First-principles data

MgBe₂N₂ in P3̄m1, No. 164, (101̄1) slab, 9.1 Å slab; hybrid DFT (HSE06); γ_surf 1.17 J m⁻²
Rh2Sn3 in P63/mmc, (11-20) surface, 6.3 Å film; r2SCAN+D3(BJ)-ATM; WF 4.60 eV
BaSnZnSb₂ in Cc, No. 9, neutral Ba vacancy (VBa), supercell size: 30 atoms, reference: pure elements; DFT (PBEsol); formation energy E_f 2.91 eV
K2NiF4-type dibarium stannate; r2SCAN+D3(BJ); calculated widest gap in the density of states around EF 3.526 eV; calculated ε(lowest unoccupied) − ε(highest occupied) 3.526 eV
Sc₄Ir₂Pt in R3̄m, No. 166, (101̄1) slab, 7.7 Å slab; r2SCAN-L (remark: doubtful: it includes the strain energy of another functional's geometry); γ_surf 1.65 J m⁻²
TiP₂S₆ in R3, No. 146, atomically thin sheet, layer count 1; rVV10; calculated band-gap energy 1.37 eV
CdNi₃O₄ in Pm3̄n, No. 223; DFT (r2SCAN); calculated band-gap energy 0.00 eV
MgNiZn₁₁ in P1̄, No. 2, neutral O interstitial (Oᵢ), 26-atom host supercell; HISS; near-Fermi-level density of states (DOS, window half-width ≈ 0.4 eV) 0.221 states/eV per atom
ordered CdS₀.₅Te₀.₅ in R3m, No. 160, neutral Cd-on-Te antisite defect (CdTe) (site 2 of 4), 48-atom host supercell; DFT (LDA); calculated ε(lowest unoccupied) − ε(highest occupied) 0.000 eV
HfSn₂PtS₈ in P3m1, No. 156, Br replacing S (BrS) (site 6 of 8), 1 of 24 replaced; PET-OMat-S (machine-learned potential) (remark: doubtful: it includes the strain energy of another functional's geometry); substitution energy 0.02 eV
Sc₃AsS₂ in C2/m, No. 12; hybrid DFT (HSE06); near-Fermi-level density of states (DOS, window half-width ≈ 0.4 eV) 0.359 states/eV per atom
LaTiSb₂ in P4/nmm, No. 129; DFT (r2SCAN); calculated band-gap energy 0.00 eV
BaAlSiF in P4/nmm, No. 129, (100) slab, 16.8 Å slab; DFT (LDA) (remark: doubtful); WF 3.45 eV
V₆GeAs in Pm3̄, No. 200; PET-OMat-S (machine-learned potential); mixing enthalpy with respect to Pm3̄n V₃Ge and Pm3̄n V₃As -7.076 meV atom⁻¹
α-PbO2-type titanium(IV) oxide, As replacing O (AsO), 1 of 32 replaced; DFT (PBEsol); calculated widest gap in the density of states around EF 1.336 eV; calculated ε(lowest unoccupied) − ε(highest occupied) 0.069 eV [observed: TiO2 (Pbcn): band gap = 3.18 eV (powder, nanostructure, valence-loss EELS and UV-VIS diffuse reflectance)]
strontium monouranate (SrUO₄) in R3̄m, No. 166, S replacing O (SO) (10-fold site), dopant: S, 3.57%; M06-SX; calculated widest gap in the density of states around EF 3.599 eV; calculated ε(lowest unoccupied) − ε(highest occupied) 3.599 eV
NaCl-type SnSe, Re substituting for Sn, 1 in 16; DFT (PBEsol) (remark: doubtful: the moment doesn't fit the electron count, so bands are partly filled on this k-mesh); total magnetization of the cell 1.445 μ_B; maximum spin magnetic moment on a single atom 0.955 μ_B
ordered HfS₀.₅Se₁.₂₅Te₀.₂₅ in Pm, No. 6, As replacing Se (AsSe) (site 4 of 5), 1 of 20 replaced; BEEF-vdW (remark: doubtful: it includes the strain energy of another functional's geometry); substitution energy 2.09 eV
Mg₂IrZn₂ in C2/c, No. 15, (001) slab, 6.6 Å slab; BLYP (remark: doubtful: it includes the strain energy of another functional's geometry); γ_surf 1.02 J m⁻²
CaMg₃ in P6₃/mmc, No. 194, (101̄1) slab, 7.9 Å slab; hybrid DFT (HSE06); WF 3.44 eV
USbSe in P4/nmm, No. 129, (100) slab, 4.1 Å slab; DFT (r2SCAN); ionization potential (IP) 4.48 eV
YRu₆As₄ in P6̄m2, No. 187, Si replacing As (SiAs) (9-fold site), 1 of 12 replaced; DFT (PBEsol); substitution energy -0.93 eV
tetragonal scheelite bismuth orthovanadate, Zn replacing Bi (Zn_Bi), 1 of 4 replaced; BEEF-vdW; substitution energy 2.55 eV
dicobalt boride (Co₂B) in I4/mcm, No. 140, (100) slab, 9.8 Å slab; HISS (remark: doubtful); WF 3.98 eV
Nb₂Au₃ in I4/mmm, No. 139, (110) slab, 8.1 Å slab; DFT (r2SCAN); near-Fermi-level density of states (DOS, window half-width ≈ 0.2 eV) 0.862 states/eV per atom
Pt4Pd5Ge4 in I4/m, (101) surface, 11.1 Å film; hybrid DFT (HSE06); WF 4.98 eV
VGaO₂, (112̄0)-cut slab, thickness ≈ 8 Å, indices referred to the ordered cell; hybrid DFT (HSE06); calculated band-gap energy 0.00 eV
BaMoF6, (11-20) film, about 11 Å thick (on the ordered crystal's own axes), with H for the outermost F; HISS; magnetic moment per atom 0.25 μ_B/atom
LiBaBi in P63/mmc; sX-LDA; calculated band-gap energy 0.75 eV
Mo2Si3C5 in Imm2, (010) surface, 7.6 Å film; r2SCAN+SOC (remark: doubtful: it includes the strain energy of another functional's geometry); γ_surf 1.41 J m⁻²
Y₅HfN₆ in C2/m, No. 12, (010) slab, 5.1 Å slab; HSE12s; calculated band-gap energy 0.00 eV
TaIrRh in P63/mmc, neutral Rh vacancy, 36-atom cell; hybrid DFT (HSE06); near-Fermi-level density of states (DOS, window half-width ≈ 0.4 eV) 0.448 states/eV per atom